First-principles data

Ca3Ni2Ga3 (C2/m)
functional: HSE06 hybrid DFT
remark: doubtful: it includes the strain energy of another functional's geometry
formation enthalpy: -0.40 eV per atom

Nb2WSiGe5 (C2)
functional: DFT (PBEsol)
formation enthalpy: -0.33 eV per atom

CaAuAl (P4/nmm)
functional: WC
remark: doubtful: it includes the strain energy of another functional's geometry
formation enthalpy: -0.69 eV per atom

LaAg2Sn (P63/mmc)
functional: DFT (PBEsol)
formation enthalpy: -0.44 eV per atom

Ta2RuNiSn2 (I-42d)
functional: MACE-MPA-0 (machine-learned potential)
formation enthalpy: -0.14 eV per atom

half-Heusler ZrNiBi
functional: SCAN+rVV10
remark: doubtful: it includes the strain energy of another functional's geometry
formation enthalpy: -0.46 eV per atom

TiPt3Se8 (P2/m)
functional: r²SCAN+D3(BJ)
formation enthalpy: -0.61 eV per atom

In5GaN4Sb2 (Cm)
functional: DFT (PBEsol)
formation enthalpy: 0.13 eV per atom

TaTiCoRu5 (Pm)
functional: r2SCAN meta-GGA
formation enthalpy: -0.14 eV per atom

ScCo2Mg (Cmcm)
functional: HSE06 hybrid DFT
formation enthalpy: 0.13 eV per atom

Ba8Pt3Pd2 (C2/m)
functional: HSE06 hybrid DFT
remark: doubtful: it includes the strain energy of another functional's geometry
formation enthalpy: -0.66 eV per atom

NaIO3 (Pnma)
functional: r²SCAN+rVV10
formation enthalpy: -1.09 eV per atom
lab value: formation enthalpy -481.8 kJ/mol (298.15 K, National Bureau of Standards evaluation of thermochemical measurements)

CsRbSb2S4 (C2)
functional: DFT (PBEsol)
formation enthalpy: -0.75 eV per atom

IrO3 (R-3c)
functional: DFT (PBEsol)
formation enthalpy: -0.64 eV per atom

LaZnSi (I41md)
functional: OFR2
remark: doubtful: it includes the strain energy of another functional's geometry
formation enthalpy: -0.69 eV per atom

HfTiMoCo (F-43m)
functional: MACE-MPA-0 (machine-learned potential)
formation enthalpy: -0.21 eV per atom

Cd2Zn2S3Se (Fmm2)
functional: r2SCAN meta-GGA
formation enthalpy: -0.86 eV per atom

MgCd3Zn2Te2S4 (Cm)
functional: PET-OMat-S (machine-learned potential)
formation enthalpy: -0.69 eV per atom

Pb2Mg2As2O8ClF (C2)
functional: DFT (PBEsol)
formation enthalpy: -1.73 eV per atom

BaRh2Si2 (P21/c)
functional: r2SCAN meta-GGA
formation enthalpy: -0.96 eV per atom

ScTaGa (P4/nmm)
functional: DFT (PBEsol)
formation enthalpy: -0.39 eV per atom

YSc5Ga6O18 (P3)
functional: HSE06 hybrid DFT
formation enthalpy: -2.89 eV per atom

SrMoO4 (Cmcm)
functional: vdW-DF-cx
remark: doubtful: it includes the strain energy of another functional's geometry
formation enthalpy: -2.64 eV per atom
lab value: SrMoO4 (I41/a): formation enthalpy -2.667 eV/atom

Hf3Ir3Co3Al2In (Imm2)
functional: r2SCAN meta-GGA
formation enthalpy: -0.76 eV per atom

TaNbN2 (P-62m)
functional: r²SCAN+SOC
remark: doubtful: it includes the strain energy of another functional's geometry
formation enthalpy: -1.33 eV per atom

AlSb (Cm)
functional: PET-MAD-S 1.6 (machine-learned potential)
formation enthalpy: 0.17 eV per atom
lab value: AlSb (F-43m): formation enthalpy -50.4 kJ/mol

K4ICl3 (Pm-3m)
functional: DFT (PBEsol)
formation enthalpy: -1.86 eV per atom

HfZn3Ga3 (R-3m)
functional: r²SCAN+SOC
remark: doubtful: it includes the strain energy of another functional's geometry
formation enthalpy: -0.19 eV per atom

NbMoSe2Te2 (Cm)
functional: r²SCAN+rVV10
remark: doubtful: it includes the strain energy of another functional's geometry
formation enthalpy: -0.62 eV per atom

Sc6TeSe (Amm2)
functional: LAK
remark: doubtful: it includes the strain energy of another functional's geometry
formation enthalpy: -0.67 eV per atom

NaAgC2 (P4/mmm)
functional: HSE06 hybrid DFT
formation enthalpy: 0.39 eV per atom

Sc2Zr2Fe2Si3Ge (Cm)
functional: DFT (PBEsol)
formation enthalpy: -0.84 eV per atom